Computed values

Au in Fm-3m
functional: EAM (force field)
aggregate compressional wave velocity V_P: 3.253 km/s
v_t (polycrystal): 1.195 km/s
Debye characteristic temperature from elastic data: 157.2 K
expt.: longitudinal speed of sound = 3280 m/s, transverse speed of sound = 1.2 km/s (approximate), Debye temperature = 165 K (fcc)

K2TaVO6 in Fm-3m
functional: MACE-MPA-0 (machine-learned potential)
aggregate compressional wave velocity V_P: 7.572 km/s
v_t (polycrystal): 4.432 km/s
Debye characteristic temperature from elastic data: 634.6 K

B3P2As in Imm2
functional: GFN1-xTB (tight binding)
aggregate compressional wave velocity V_P: 9.398 km/s
v_t (polycrystal): 5.910 km/s
Debye characteristic temperature from elastic data: 838.4 K

gallium cobalt oxide GaCoO₃ in Pm3̄m
functional: SevenNet-l3i5 (machine-learned potential)
aggregate compressional wave velocity V_P: 6.437 km/s
v_t (polycrystal): 2.359 km/s
Debye characteristic temperature from elastic data: 369.4 K

rock-salt InN in Fm3̄m
functional: PBEsol
aggregate compressional wave velocity V_P: 6.137 km/s
v_t (polycrystal): 3.515 km/s
Debye characteristic temperature from elastic data: 500.9 K
expt.: InN (P63mc): Debye temperature = 660 K (298 K)

cubic OSZr
functional: PET-OMat-S+D3(BJ) (machine-learned potential)
aggregate compressional wave velocity V_P: 6.434 km/s
v_t (polycrystal): 3.238 km/s
Debye characteristic temperature from elastic data: 434.5 K

vanadium carbide V₄C in Pm3̄m
functional: PET-MAD-S 1.6 (machine-learned potential)
aggregate compressional wave velocity V_P: 6.166 km/s
v_t (polycrystal): 1.697 km/s
Debye characteristic temperature from elastic data: 249.4 K

hafnium nickel germanide HfNiGe in F4̄3m
functional: PET-OMat-S (machine-learned potential)
aggregate compressional wave velocity V_P: 4.970 km/s
v_t (polycrystal): 2.862 km/s
Debye characteristic temperature from elastic data: 370.6 K

lithium indium cobalt selenide LiInCo₄Se₈ in F4̄3m
functional: PET-OMat-S (machine-learned potential)
aggregate compressional wave velocity V_P: 3.872 km/s
v_t (polycrystal): 1.655 km/s
Debye characteristic temperature from elastic data: 205.3 K

rock-salt GeSe in Fm3̄m
functional: PBEsol
aggregate compressional wave velocity V_P: 4.760 km/s
v_t (polycrystal): 2.907 km/s
Debye characteristic temperature from elastic data: 343.7 K

3C-AlN
functional: PBEsol
aggregate compressional wave velocity V_P: 10.54 km/s
v_t (polycrystal): 6.082 km/s
Debye characteristic temperature from elastic data: 918.8 K
expt.: AlN (P63mc): Debye temperature = 1150 K (298 K); AlN (wurtzite, P63mc): longitudinal speed of sound = 10127 m/s, or 10.127 km/s, transverse speed of sound = 6333 m/s

cesium nickel fluoride Cs₂NiF₆ in Fm3̄m
functional: CHGNet 0.3.0 (machine-learned potential)
aggregate compressional wave velocity V_P: 2.282 km/s
v_t (polycrystal): 0.922 km/s
Debye characteristic temperature from elastic data: 113.5 K

alpha-Ge, pressure: 1.5 GPa
functional: Tersoff (force field)
aggregate compressional wave velocity V_P: 5.449 km/s
v_t (polycrystal): 3.304 km/s
Debye characteristic temperature from elastic data: 386.8 K
expt.: Ge (Fd-3m) at ambient pressure: longitudinal speed of sound = 5.41 km/s, transverse speed of sound = 3.18 km/s (298 K, quasi-isotropic); Ge (cubic, Fd-3m) at ambient pressure: Debye temperature = 366 K (300 K)

Cu3Au-type Cu₃Pt
functional: PET-OMAD-S (machine-learned potential)
aggregate compressional wave velocity V_P: 4.509 km/s
v_t (polycrystal): 2.144 km/s
Debye characteristic temperature from elastic data: 310.9 K

ZrV3N4 in Pm-3m, on the lattice of Hf3ZrN4
functional: MACE-MPA-0 (machine-learned potential)
aggregate compressional wave velocity V_P: 5.388 km/s
v_t (polycrystal): 2.876 km/s
Debye characteristic temperature from elastic data: 420.2 K

ReGe2 in I4/mmm
functional: PBE
aggregate compressional wave velocity V_P: 4.839 km/s
v_t (polycrystal): 2.684 km/s
Debye characteristic temperature from elastic data: 358.1 K

V-Rh compound VRh₃ in Pm3̄m
functional: MACE-MPA-0 (machine-learned potential)
aggregate compressional wave velocity V_P: 6.528 km/s
v_t (polycrystal): 3.704 km/s
Debye characteristic temperature from elastic data: 509.6 K

C15b AuBe₅
functional: BLYP
remark: doubtful
aggregate compressional wave velocity V_P: 7.134 km/s
v_t (polycrystal): 4.229 km/s
Debye characteristic temperature from elastic data: 660.0 K

rock-salt ScSb in Fm-3m
functional: MACE-MPA-0 (machine-learned potential)
aggregate compressional wave velocity V_P: 4.704 km/s
v_t (polycrystal): 2.731 km/s
Debye characteristic temperature from elastic data: 306.3 K

molybdenum aluminum germanide Mo₆AlGe in Pm3̄
functional: PET-MAD-S 1.6 (machine-learned potential)
aggregate compressional wave velocity V_P: 6.188 km/s
v_t (polycrystal): 3.670 km/s
Debye characteristic temperature from elastic data: 489.3 K

sphalerite (SZn)
functional: MACE-MPA-0 (machine-learned potential)
aggregate compressional wave velocity V_P: 5.295 km/s
v_t (polycrystal): 2.783 km/s
Debye characteristic temperature from elastic data: 340.1 K
expt.: longitudinal speed of sound = 5.31 km/s (sphalerite), transverse speed of sound = 2.78 km/s (from the shear modulus and density), Debye temperature = 330 K (cubic)

strontium silicide SrSi₂ in P4₁32
functional: PBEsol
aggregate compressional wave velocity V_P: 5.435 km/s
v_t (polycrystal): 2.950 km/s
Debye characteristic temperature from elastic data: 345.3 K
expt.: Debye temperature = 380 K (polycrystal, from elastic constants, quoted from Hashimoto et al.)

galena (PbS), pressure: 4 GPa
functional: PBEsol
aggregate compressional wave velocity V_P: 3.898 km/s
v_t (polycrystal): 2.095 km/s
Debye characteristic temperature from elastic data: 240.7 K
expt.: PbS (NaCl type, Fm-3m) at ambient pressure: longitudinal speed of sound = 3460 m/s, Debye temperature = 225 K (calorimetric); PbS (cubic, Fm-3m) at ambient pressure: transverse speed of sound = 1840 m/s (298 K)

GeN₈Si₄Sn in Pm
functional: GFN1-xTB (tight binding)
aggregate compressional wave velocity V_P: 7.384 km/s
v_t (polycrystal): 4.016 km/s
Debye characteristic temperature from elastic data: 584.8 K

Nowotny–Juza LiPZn
functional: CHGNet 0.3.0 (machine-learned potential)
aggregate compressional wave velocity V_P: 4.415 km/s
v_t (polycrystal): 1.877 km/s
Debye characteristic temperature from elastic data: 252.3 K

rock-salt SnTe in Fm-3m
functional: PBEsol
aggregate compressional wave velocity V_P: 3.673 km/s
v_t (polycrystal): 2.169 km/s
Debye characteristic temperature from elastic data: 227.5 K
expt.: longitudinal speed of sound = 3250 m/s, or 3.25 km/s (ultrasonic pulse echo), transverse speed of sound = 1750 m/s (ultrasonic pulse echo), Debye temperature = 150 K (rock salt, 300 K)

As₃Ga₄Sb in P4̄3m, in the In₄SbAs₃ lattice
functional: PBEsol
aggregate compressional wave velocity V_P: 3.621 km/s
v_t (polycrystal): 2.477 km/s
Debye characteristic temperature from elastic data: 259.8 K

cesium molybdenum thallium fluoride Cs₂MoTlF₆ in Fm3̄m
functional: MACE-MPA-0 (machine-learned potential)
aggregate compressional wave velocity V_P: 2.711 km/s
v_t (polycrystal): 1.286 km/s
Debye characteristic temperature from elastic data: 152.1 K

cubic perovskite GeO₃Ti
functional: SevenNet-0 (machine-learned potential)
aggregate compressional wave velocity V_P: 8.245 km/s
v_t (polycrystal): 4.309 km/s
Debye characteristic temperature from elastic data: 632.7 K

TiTaRu2 in Fm-3m
functional: PET-MAD-S 1.6 (machine-learned potential)
aggregate compressional wave velocity V_P: 4.897 km/s
v_t (polycrystal): 2.685 km/s
Debye characteristic temperature from elastic data: 359.4 K

B2 AlNi
functional: EAM (force field)
aggregate compressional wave velocity V_P: 4.972 km/s
v_t (polycrystal): 2.133 km/s
Debye characteristic temperature from elastic data: 302.7 K

Al₄As₃P in Amm2
functional: r2SCAN+rVV10
aggregate compressional wave velocity V_P: 6.465 km/s
v_t (polycrystal): 3.681 km/s
Debye characteristic temperature from elastic data: 433.9 K